First-principles data

Crystal  Space group  System  experiment  Method  Result
lead titanium zirconium oxide PbTi2ZrO6  No. 123  -  -  PBEsol  density 7.137 g/cc; average distance from each atom to its closest neighbor 2.074 Å; cell parameter a 3.753 Å; length of lattice vector c 8.099 Å; average distance from the Zr site to its 12 nearest neighbors 2.484 Å
chromium molybdenum oxide CrMoO6  No. 123  -  -  PBEsol  density 4.007 g/cc; average distance from each atom to its closest neighbor 1.828 Å; cell parameter a 3.708 Å; length of lattice vector c 7.353 Å; average distance from the Cr site to its 6 nearest neighbors 1.830 Å
AlB2Sb3  No. 164  -  -  PBE+D3(BJ)  density 5.598 g/cc; average distance from each atom to its closest neighbor 2.180 Å; cell parameter a 3.627 Å; length of lattice vector c 21.55 Å; average distance from the Sb site to its 3 nearest neighbors 2.431 Å
yttrium indium nitride Y2InN3  No. 164  -  -  PBE  density 6.534 g/cc; average distance from each atom to its closest neighbor 2.416 Å; cell parameter a 3.440 Å; length of lattice vector c 16.60 Å; average distance from the Y site to its 6 nearest neighbors 2.432 Å
zinc-blende InP  F-43m  -  density = 4.78 g/cm³ (single crystal, 298 K), a = 5.869 Å (zincblende, table headed low temperature)  PBE  density 4.587 g/cc; average distance from each atom to its closest neighbor 2.578 Å; cell parameter a 5.954 Å; average distance from the In site to its 4 nearest neighbors 2.578 Å
calcium zinc phosphide Ca2ZnP2  No. 139  -  -  PBEsol  density 2.742 g/cc; average distance from each atom to its closest neighbor 2.451 Å; cell parameter a 4.113 Å; length of lattice vector c 14.85 Å; average distance from the P site to its first coordination shell 2.186 Å
tin  No. 166  -  Sn (white tin, I41/amd): density = 7.3 g/cm³ (293 K)  PBEsol  density 7.079 g/cc; average distance from each atom to its closest neighbor 3.037 Å; cell parameter a 4.155 Å; length of lattice vector c 5.588 Å; average distance from the Sn site to its 6 nearest neighbors 3.037 Å
TaVSe5  Pm  at 9 GPa  -  LDA  density 8.156 g/cc; average distance from each atom to its closest neighbor 2.400 Å; average distance from the Se site to its first coordination shell 2.482 Å
tungsten platinum telluride WPtTe4  No. 8  -  -  rev-vdW-DF2  density 9.396 g/cc; average distance from each atom to its closest neighbor 2.687 Å; cell parameter a 13.06 Å; b-axis lattice constant 3.774 Å; length of lattice vector c 6.381 Å; conventional unit cell angle β 91.08 degrees
bismuth vanadium oxide BiVO3  No. 99  -  -  PBE  density 8.106 g/cc; average distance from each atom to its closest neighbor 2.028 Å; cell parameter a 4.043 Å; length of lattice vector c 3.858 Å; average distance from the V site to its 5 nearest neighbors 1.992 Å
barium strontium tin oxide Ba2SrSn3O9  No. 123  -  -  PBE  density 6.666 g/cc; average distance from each atom to its closest neighbor 2.241 Å; cell parameter a 4.153 Å; length of lattice vector c 12.46 Å; average distance from the Sn site to its first coordination shell 2.074 Å
PdFe intermetallic  No. 187  -  -  PBEsol  density 10.19 g/cc; average distance from each atom to its closest neighbor 2.634 Å; cell parameter a 2.675 Å; length of lattice vector c 4.268 Å; average distance from the Pd site to its 12 nearest neighbors 2.655 Å
barium rubidium iron arsenide BaRbFe4As4  No. 65  spins alternating (001) planes  -  PBE  density 6.037 g/cc; average distance from each atom to its closest neighbor 2.566 Å
Na2CdPb intermetallic  No. 216  -  a = 7.39 Å (diffraction)  r²SCAN  density 6.075 g/cc; average distance from each atom to its closest neighbor 3.190 Å; cell parameter a 7.366 Å; average distance from the Na site to its 8 nearest neighbors 3.190 Å
niobium molybdenum ruthenium silicide Nb2MoRu3Si3  No. 38  -  -  r²SCAN  density 8.541 g/cc; average distance from each atom to its closest neighbor 2.498 Å; cell parameter a 3.753 Å; b-axis lattice constant 10.82 Å; length of lattice vector c 6.409 Å; average distance from the Nb site to its 11 nearest neighbors 2.813 Å
LaHfNO2  No. 24  -  -  r²SCAN  density 8.675 g/cc; average distance from each atom to its closest neighbor 2.175 Å; cell parameter a 5.856 Å; b-axis lattice constant 5.864 Å; length of lattice vector c 8.103 Å; minimum distance from Hf to any other atom 2.069 Å